According to GGA-PBEsol, In2NP in No. 156 (at a pressure of 1 GPa) has a calculated energy gap of 0.0 eV.
According to PET-OMat-S (machine-learned potential), HfTiNiW3 in R3m has a shear sound speed (polycrystalline) of 2.264 km s⁻¹ and an elastic Debye temperature θ_D of 295.6 K.
At the HSE level, Sc3RbK2S6 in No. 8 shows a calculated smallest direct gap of 3.452 eV.
At the GGA-PBEsol level, Ag3RuSc4 in No. 123 shows an E_form of -0.4 eV atom⁻¹.
According to r²SCAN+D3(BJ), MoWSe4 in No. 8 (at a pressure of 6 GPa) has a mean atomic volume of 19 A^3/atom.
At the GW (G0W0@PBEsol) level, NaC2Se2 in No. 12 shows a calculated energy gap of 1.7 eV.
At the GGA-PBEsol level, delafossite CuGaO2 in R-3m (remark: without LO-TO splitting) shows a highest-frequency Γ mode without LO–TO splitting of 705 cm⁻¹. In experiments on it, the highest zone-centre phonon is 729 cm⁻¹ (rhombohedral delafossite, Raman spectroscopy).
At the SevenNet-l3i5 (machine-learned potential) level, InPtTi2 in No. 123 shows a modulus of rigidity (Hill average) of 29.22 GPa, a Hill-averaged Young's modulus of 81.81 GPa, a C11 of 152.1 GPa, a C12 of 118.0 GPa, a C13 of 132.8 GPa and a C33 of 166.8 GPa.
According to GGA-PBEsol, ZrAuAgLi2S4 in No. 23 (remark: without LO-TO splitting) has a highest-frequency Γ mode without LO–TO splitting of 400 cm⁻¹.
According to DD-r²SCANH, Be2SSe in No. 122 (at a pressure of 10 GPa) has a calculated smallest direct gap of 3.988 eV.
According to PET-MAD-S 1.6 (machine-learned potential), GeSi3 in No. 115 has a mean phonon thermal conductivity κ_ph at a temperature of 300 K of 84.39 W/(m K), an in-plane (⊥ c) lattice thermal conductivity at 300 K of 90.51 W/(m K), a c-axis component of the lattice thermal conductivity tensor at 300 K of 72.15 W/(m K) and a lattice thermal conductivity (κ_xx + κ_yy + κ_zz)/3 at 300 K with one isotope per element of 94.27 W/(m K). As measured, Si0.75Ge0.25 (alloy, amorphous) has a thermal conductivity of 0.76 W/(m K) (film, differential 3-omega) and a thermal conductivity of 0.76 W/(m K) (298 K, sputtered film, out-of-plane).
According to AM05, Ba5P4 in No. 64 has a calculated energy gap of 0.9 eV.
At the PET-MAD-S 1.6 (machine-learned potential) level, Nb3Ta3As3Sb2P in No. 5 (at a pressure of 6 GPa) shows a minimum optical phonon frequency ω_min at the Γ point (imaginary modes negative) of 85.47 cm⁻¹.
At the rev-vdW-DF2 level, ZnCuRuZr in No. 47 shows an E_form of -0.2 eV atom⁻¹.
At the GGA-PBEsol level, CdNa2SbH in No. 123 shows a mean atomic volume of 19 A^3/atom.
At the r²SCAN+D3(BJ)-ATM level, In4SeS5 in Cm shows a mean atomic volume of 24 A^3/atom.